Computed values

formula; space group; case; method; remark; result; measured
alpha-V2O5; Pmmn; point defect Al_V, on 1 of 8 sublattice sites; GW (G₀W₀@r2SCAN); -; "computed largest Eg near the Fermi energy 2.270 eV; computed ε(lowest unoccupied) − ε(highest occupied) 2.270 eV"; undoped V2O5 (Pmmn): optical gap = 2.31 eV (powder, diffuse reflectance)
B2 RuAl; -; point defect Lu_Ru, on 1 of 16 sublattice sites; rev-vdW-DF2; doubtful: it includes the strain energy of another functional's geometry; substitutional energy 0.78 eV; -
trigonal HfZr2SiC4; P3m1; -; PBEsol; -; volume per atom 14.6 A^3/atom; -
monoclinic TiPt2Zn2 (100) surface; C2/m; 9.2 Å slab; PBEsol; -; computed energy gap 0.00 eV; -
orthorhombic Cr3Ni5; Cmmm; point defect Au_Ni (site 1 of 3), on 1 of 20 sublattice sites; TASK; -; "DOS near EF (about ±0.4 eV) 1.000 states/eV per atom; spin polarisation near the Fermi level 43.35 %; net magnetic moment of the simulation cell (spin only) 42.68 μ_B; largest atomic spin magnetic moment 3.278 μ_B"; -
Cu2ZnSnSeTe3; Cm; (010) surface, 12.7 Å film; r2SCAN; -; computed energy gap 0.61 eV; -
stannite-type Cu2HgSnTe4; -; point defect Ru_Cu, on 1 of 8 sublattice sites; HSE06; -; computed ε(lowest unoccupied) − ε(highest occupied) 0.000 eV; -
TiMoSe3Te; P3m1; As substituting for Se (site 2 of 3), 1 in 12; HSE06; -; DOS near EF (about ±0.4 eV) 0.293 states/eV per atom; -
monoclinic K3NaAu2Bi2; Pm; -; HSE06; -; "length of lattice vector a 6.370 angstrom; b 6.494 angstrom; cell parameter along the c axis 6.815 angstrom; lattice parameter β (conventional cell) 105.9 °"; -
rhombohedral Cu2TeCl6; R-3; two-dimensional structure, thickness 1 layer; rev-vdW-DF2; -; cleavage energy 0.24 J/m²; -
triclinic Sr3LaTa2Fe2O12; P1; point defect F_O (site 3 of 12), dopant: F, 8.33%; HSE12s; -; "net magnetic moment of the simulation cell (spin only) 8 μ_B; largest atomic spin magnetic moment 3.625 μ_B"; -
trigonal Ba2CaS3; P-3m1; point defect As_S (next to 3 Ba and 3 Ca), on 1 of 12 sublattice sites; LDA; -; "computed largest Eg near the Fermi energy 1.316 eV; computed ε(lowest unoccupied) − ε(highest occupied) 0.000 eV"; -
monoclinic CoPt2Ni3; Cm; -; HSE06; -; computed energy gap 0.00 eV; -
In2SnTeO8; Cmmm; (010) surface, 10.5 Å film; r2SCAN+D3(BJ); -; computed lowest direct bandgap 1.669 eV; -
MgCd2Hg2Te5; Imm2; -; HISS; -; computed lowest direct bandgap 1.383 eV; -
hexagonal AuCu3; P63/mmc; neutral point defect V_Cu, supercell of 24 atoms, under gold-rich conditions; PBEsol+D3(BJ); doubtful: it includes the strain energy of another functional's geometry; E_f 1.40 eV; -
HfCrSi; Pnma; (010) surface, 6.8 Å film; r2SCAN; -; surface energy σ 2.62 J/m²; -
rhombohedral CaZrP2; R-3m; point defect Ti_Zr, on 1 of 7 sublattice sites; rev-vdW-DF2; doubtful: it includes the strain energy of another functional's geometry; substitutional energy 0.98 eV; -
tetragonal Ca2TeF2; I4/mmm; point defect La_Ca, on 1 of 10 sublattice sites; vdW-DF-cx; -; "computed largest Eg near the Fermi energy 1.600 eV; computed ε(lowest unoccupied) − ε(highest occupied) 0.273 eV"; -
orthorhombic Hf2Pt2InSb; Fdd2; neutral point defect Li_i, periodic cell with 24 atoms; r2SCAN; -; displacement d_max of the most displaced host atom 0.088 angstrom; -
monoclinic LaScNiS3 (010) surface; P21/m; 3.7 Å slab; HLE16; -; electron affinity χ 5.36 eV; -
cubic Mg6SiO8; Fm-3m; point defect Al_Mg, on 1 of 12 sublattice sites; SevenNet-0 (machine-learned potential); -; substitutional energy 1.77 eV; -
ScTe2; C2/m; Ti substituting for Sc, 1 in 10; r2SCAN; -; DOS near EF (about ±0.4 eV) 0.277 states/eV per atom; -
tetragonal AgIn5Te8; P-42m; point defect Se_Te (next to 1 Ag and 2 In), on 1 of 16 sublattice sites; HSE06; -; "computed largest Eg near the Fermi energy 1.036 eV; computed ε(lowest unoccupied) − ε(highest occupied) 1.036 eV"; undoped AgIn5Te8 (P-42m): band gap = 1.11 eV (optical)